moissanite-6H (SiC), input structure: variant 2 in space group P63mc by non-SCC DFTB (tight binding) → atomic volume 11 Å³ per atom; vs observed: volume = 10.36 Å³/atom (6-layer polytype, diffraction)
YSc2Al2N5 (space group R3m, #160) by r2SCAN meta-GGA → E_form -1.7 eV per atom